Computed values

We ran HSE06 hybrid DFT on alpha-cristobalite O₂Si(001) (6.9 Å thick film) and found that its calculated minimum direct band gap is 5.402 eV. As measured, bulk O2Si (P42/mnm) has an optical gap of 8.75 eV (single crystal, 290 K, optical absorption threshold).
When a neutral N vacancy (site 5 of 6) in AlGa₂N₃ (space group P3m1) (36-atom simulation cell, with respect to the elemental phases) is calculated with MACE-MPA-0+D3(BJ) (machine-learned potential), the defect formation enthalpy ΔH_f is 3.5 eV.
We ran MS2 on CuInSSe(112̄0) (space group P3m1) (8.0 Å thick film) (remark: doubtful: it includes the strain energy of another functional's geometry) and found that its surface energy γ is 0.2 J m-2.
We ran PBE+D3(BJ) on GeS₂ (space group P4₂/nmc) and found that its calculated minimum direct band gap is 1.221 eV.
We ran MACE-MPA-0 (machine-learned potential) on In2AlGaS6 (space group R3) and found that its compression modulus is 71 GPa.
When 2H-AlP(101̄0) (10.0 Å thick film) is calculated with HSE06@PBE, the calculated bandgap energy is 2.6 eV. In the lab, bulk AlP (zincblende, F-43m) shows a band gap of 2.45 eV (298 K, indirect).
When AlAsGaP(010) (space group Pmc2₁) (20.4 Å thick film) is calculated with DFT (PBEsol), the surface energy γ is 0.6 J m-2.
We ran r2SCAN meta-GGA on Au substituting for Cd in rock-salt CdS (space group Fm-3m) (1 in 16) and found that its ΔE_sub is 2.1 eV.